1. KCeSe4 (100) in P4/nbm, 12.5 Å thin film: HSE06 ionization potential 5.20 eV
2. C54 titanium disilicide, Sn at the Ti position (SnTi), sublattice concentration 1/12: r2SCAN density of states within about 0.4 eV of the Fermi level 0.355 states/eV per atom
3. Ni3InAl2, slab model of the (110) surface, ≈8-Å-thick layer, indices in the ordered crystal's lattice basis: r2SCAN-L theoretical band gap 0.00 eV
4. Rb$_2$LiCrBr$_6$ in P$\bar{3}$m1, trigonal, K-on-Rb substitution, 1 in 6: PBEsol theoretical widest gap near the Fermi level 1.455 eV, theoretical gap between filled and empty levels 1.455 eV
5. AuIn in P6_3/mmc: PET-OMat-S (machine-learned potential) volume 23.6 Å³ per atom
6. ordered Sn0.25Si0.25Ge0.5 in Amm2, neutral Sn vacancy (VSn) (next to 4 Ge), vs. pure elements, 32 atoms/cell: r2SCAN+SOC (remark: doubtful: it includes the strain energy of another functional's geometry) defect formation energy 2.50 eV
7. NaCuTiS3 in Pnma: HSE06 theoretical widest gap near the Fermi level 1.084 eV, theoretical gap between filled and empty levels 1.084 eV
8. 1T-TiSe2 in P-3m1, Sn substituting for Se, 1 in 18: LDA (remark: doubtful: it includes the strain energy of another functional's geometry) substitution energy 1.80 eV
9. KAsF6 (potassium hexafluoroarsenate(V)) in R-3m: HSE06 lattice constant a 7.529 Å, lattice constant c 7.356 Å, density 3.146 g/cm³, mean distance to the nearest neighbour 1.886 Å, shortest distance between two atoms 1.734 Å [observed: a = 7.352, c = 7.235 Å (diffraction)]
10. IrPd2Sn4, slab model of the (10-11) surface, approximately 11 Å thick, indexed in the ordered unit cell, with Ga on the outermost Sn sites: HSE06 work function 4.33 eV
11. L12 FePd3 (311), 3.5 Å thin film: PBEsol+DMFT largest lasting moment of a d shell in the paramagnet 3.134 μB, largest instantaneous moment of a d shell 3.209 μB
12. Ba4SnTe3S12 in Pm: HSE06 onset of strong absorption (10 per μm) 2.526 eV